DFT results

Within PBE+D3(BJ), ZrCl4 (space group P2/c) (-2% uniaxial strain along [100]) (remark: without LO-TO splitting) is found to have a maximum zone-center phonon frequency (no LO-TO splitting) of 397 1/cm. Within MACE-MPA-0 (machine-learned potential), rhombohedral BiIn2GaO6 (bismuth indium gallium oxide) (space group R3) is found to have a shear modulus (VRH average) of 50.70 GPa, a polycrystalline Young's modulus (Hill) of 136.0 GPa, a stiffness matrix element C11 of 237.5 GPa, a stiffness matrix element C12 of 127.8 GPa, a stiffness matrix element C13 of 100.2 GPa and a stiffness matrix element C33 of 176.4 GPa. WReSTe3 (space group P3m1) was studied in r2SCAN+rVV10, where its DOS near EF (about ±0.2 eV) equals 0.500 states/eV per atom. Within MACE-MPA-0 (machine-learned potential), orthorhombic PbMgSSe (space group Pmm2) is found to have an average volume per atom of 27 Å³ per atom. In5P3As2 (space group Cm) (+2.4% uniaxial strain along [010], other dimensions held) was studied in GFN1-xTB (tight binding), where its energy relative to the unstrained structure equals 4.461 meV/atom and its tension-positive uniaxial stress equals 2.168 GPa. Within PBE, SnGeSeTe (space group R3m) (+2% uniaxial strain along [0001]) (remark: without LO-TO splitting) is found to have a maximum zone-center phonon frequency (no LO-TO splitting) of 169 1/cm. Within rev-vdW-DF2, cubic intermetallic ZrTiIr4 (space group F-43m) (remark: doubtful: it includes the strain energy of another functional's geometry) is found to have a formation energy of -0.5 eV atom⁻¹. Within PBEsol, tetragonal Mg4STe3 (space group P-4m2) (+1.5% biaxial strain in the (001) plane) is found to have a computed band gap Eg of 2.1 eV. Within PET-OMat-S (machine-learned potential), orthorhombic ZrW2N3 (zirconium tungsten nitride) (space group Immm) is found to have a formation energy of -0.5 eV atom⁻¹. Within PET-MAD-S 1.6+D3(BJ) (machine-learned potential), trigonal In2Ga2SSe3 (space group P3m1) (-1% biaxial strain in the (0001) plane) is found to have a lowest optical phonon frequency at Γ (imaginary shown as negative) of 19.82 1/cm. Within PET-OMAD-S (machine-learned potential), SrCaCd4As4 (space group C2/m) is found to have a bulk modulus B0 of 51 GPa. Within MACE-MPA-0+D3(BJ) (machine-learned potential), trigonal Al4Te2SeS (space group P3m1) is found to have a lowest optical phonon frequency at Γ (imaginary shown as negative) of 23.07 1/cm. wurtzite cadmium(II) telluride was studied in PBE, where its D_calc equals 5.552 g/cm³, its avg. NN distance rNN equals 2.855 angstrom, its unit-cell edge length a equals 4.658 angstrom, its cell parameter along the c axis equals 7.640 angstrom and its average Te-site bond length (4 nearest neighbors) equals 2.857 angstrom. When CdTe (P63mc) is measured, the density is 5.9 g/cm³ (wurtzite, 300 K) and a = 4.57, c = 7.47 Å (hexagonal). Within HSE06@PBE, muriate of potash (at 4 GPa) is found to have a computed lowest direct bandgap of 7.026 eV. As measured, KCl (Fm-3m) at ambient pressure has a band gap of 8.5 eV. vacancy-ordered double perovskite Rb2TeCl6 (space group Fm-3m) was studied in PET-OMat-S (machine-learned potential), where its average volume per atom equals 33 Å³ per atom. In experiments on it, the volume is 29.66 Å³/atom (diffraction). vacancy-ordered double perovskite cesium titanium(IV) chloride was studied in HSE06, where its computed lowest direct bandgap equals 3.630 eV. Within WC, cubic lead titanium oxide is found to have a computed band gap Eg of 1.6 eV. Within PBE, cubic intermetallic HfIn (space group Pm-3m) (remark: without LO-TO splitting) is found to have a maximum zone-center phonon frequency (no LO-TO splitting) of 140 1/cm. Within HSE06, monoclinic Ga2AlP3 (gallium aluminum phosphide) (space group Cm) is found to have a computed band gap Eg of 2.3 eV. Within PBEsol, 27R-SiC (space group R3m) is found to have a conduction-band effective mass of 0.39 m_e. Experimentally, SiC (phase not stated) has an electron mass of 0.6 m_e (mean value). Within PBE, orthorhombic tantalum(V) oxide (space group Pbam) is found to have a computed band gap Eg of 3.0 eV. Experiment gives Ta2O5 (phase not stated) a band gap of 4.0 eV (n-type). Within WC, hexagonal WO3 (space group P6/mmm) is found to have an average volume per atom of 15 Å³ per atom. Experimentally, WO3 (P6/mmm) has a volume of 14.99 Å³/atom (diffraction). Within PBE+D3(BJ), monoclinic BiTaCl8 (bismuth tantalum chloride) (space group P2) is found to have an average volume per atom of 29 Å³ per atom. Within PBEsol, PtNiGe2 (space group P21/m) (+1.5% biaxial strain in the (001) plane, other dimensions held) is found to have an avg. NN distance rNN of 2.408 angstrom, a minimum first-shell distance around Pt of 2.503 angstrom and a longest Pt bond length in the first coordination shell of 2.979 angstrom. Within PBE+U, orthorhombic RbCoVO4 (rubidium cobalt vanadium oxide) (space group Pna21) is found to have a max. atomic spin moment ms of 2.650 μ_B. NbPtNi (space group Imm2) was studied in PBEsol, where its D_calc equals 13.55 g/cm³, its avg. NN distance rNN equals 2.672 angstrom, its unit-cell edge length a equals 2.767 angstrom, its lattice constant b equals 3.747 angstrom, its cell parameter along the c axis equals 8.197 angstrom and its average Nb-site bond length (12 nearest neighbors) equals 2.718 angstrom. orthorhombic intermetallic MnFePtPd (space group Cmmm) (+2% biaxial strain in the (001) plane, other dimensions held) was studied in PBEsol, where its DOS near EF (about ±0.2 eV) equals 0.965 states/eV per atom, its electron spin polarization in an energy window around EF equals -53.83 %, its max. atomic spin moment ms equals 3.613 μ_B, its energy relative to the unstrained structure equals 13.83 meV/atom and its average in-plane stress (σxx + σyy)/2 (tensile > 0) equals 7.796 GPa. Within r2SCAN, rhombohedral Mg2SnSiO6 (space group R3) (remark: without LO-TO splitting) is found to have a maximum zone-center phonon frequency (no LO-TO splitting) of 714 1/cm. Within HSE06@PBE, cubic disodium molybdate (space group Fd-3m) (+1% uniaxial strain along [001], other dimensions held) is found to have a computed lowest direct bandgap of 6.342 eV. When unstrained Na2MoO4 (Fd-3m) is measured, the optical gap is 4.57 eV (absorption edge from [F(R)hv]^2 plot, UV-Vis diffuse reflectance). Ge5Sn7 (space group P3m1) was studied in PBE, where its D_calc equals 5.290 g/cm³, its avg. NN distance rNN equals 2.677 angstrom, its unit-cell edge length a equals 4.437 angstrom, its cell parameter along the c axis equals 21.98 angstrom and its average Sn-site bond length (4 nearest neighbors) equals 2.781 angstrom. Within PET-OMat-S (machine-learned potential), monoclinic WTi3Si4 (tungsten titanium silicide) (space group Pm) (-1% uniaxial strain along [100]) is found to have an energy relative to the unstrained structure of 1.315 meV/atom and a tension-positive uniaxial stress of -2.945 GPa. Within GFN1-xTB (tight binding), rhombohedral InGa2Al2P5 (indium gallium aluminum phosphide) (space group R3m) (+3% biaxial strain in the (11-20) plane, other dimensions held) is found to have an energy relative to the unstrained structure of 20.01 meV/atom and an average in-plane stress (σxx + σyy)/2 (tensile > 0) of 4.400 GPa.